DFT results

Na4BaSb2 (R-3m) by DFT (PBEsol) (remark: doubtful) → static k value 21.7
HfTi2AlB (P4/mmm) by PET-MAD-S 1.6 (machine-learned potential) → volume per atom 16.4 Å³/atom
TlVF6 (R-3m) by MGGAC (remark: doubtful) → directional harmonic mean hole mass ⟨1/mh*⟩⁻¹ 1.527 mₑ
h-TiAl2, (100) plane strained biaxially by -2% by PET-MAD-S 1.6 (machine-learned potential) → volume per atom 15.3 Å³/atom; vs experimental value: unstrained TiAl2 (Cmmm): volume 16.09 Å³/atom (diffraction)
MgZrBi (P4/nmm, No. 129) by r2SCAN+SOC → density of states N(E) averaged over approximately EF ± 0.4 eV 0.436 states/eV per atom
PdAu2Zn2 (R-3m, No. 166), (0001) plane strained biaxially by -1.5% by r2SCAN+D3(BJ) → volume per atom 15.0 Å³/atom
Mg3V2O8 (magnesium orthovanadate) (Cmce, No. 64), (001) plane strained biaxially by +0.5% by hybrid DFT (HSE06) → theoretical minimum direct band gap 5.093 eV, strain energy 0.380 meV atom⁻¹, mean biaxial stress (tension positive) 1.100 GPa; vs experimental value: unstrained Mg3V2O8 (Cmce): optical gap 3.85 eV (fundamental absorption boundary, optical absorption)
Cu5In (P-62m) by DFT (PBEsol) → density of states N(E) averaged over approximately EF ± 0.2 eV 0.302 states/eV per atom, orientationally averaged unscreened plasma frequency 7.976 eV, basal-plane Drude plasma energy ħω_p 7.550 eV, Drude ħω_p (c-axis component) 8.767 eV, product of resistivity and electron mean free path, averaged over directions 8.446 10⁻¹⁶ Ω m², bulk resistivity × MFP, basal plane 9.232 10⁻¹⁶ Ω m²
ZrCl4 (zirconium tetrachloride) (I-42m, No. 121), under 8 GPa pressure by HSE06+D3 → volume per atom 23.0 Å³/atom; vs experimental value: ZrCl4 (P2/c) at ambient pressure: volume 27.82 Å³/atom (diffraction)
IrRhCdGa (F-43m, No. 216) by DFT (r2SCAN) → volume per atom 15.0 Å³/atom
SrCa5Sb3At3 (Cm, No. 8), under 6 GPa pressure by DFT (PBEsol) (remark: doubtful) → orientationally averaged electronic relative permittivity εr,∞ 8.980, n∞ (orientational average) 2.997
Na2La2SSe3 (P3m1, No. 156) by SevenNet-0+D3(BJ) (machine-learned potential) → E_f -1.81 eV atom⁻¹
Li2TlInI4 (P2/m, No. 10) by r2SCAN+rVV10 → theoretical energy gap 1.77 eV
TaMo7 (Im-3m, No. 229) by r2SCAN+SOC → density of states N(E) averaged over approximately EF ± 0.2 eV 0.560 states/eV per atom
hcp scandium (P6_3/mmc, No. 194) by DFT (r2SCAN) → volume per atom 24.9 Å³/atom; vs experimental value: volume 24.97 Å³/atom (diffraction)
Rb3KH4 (Cmmm, No. 65) by DFT (r2SCAN) → static k value 7.6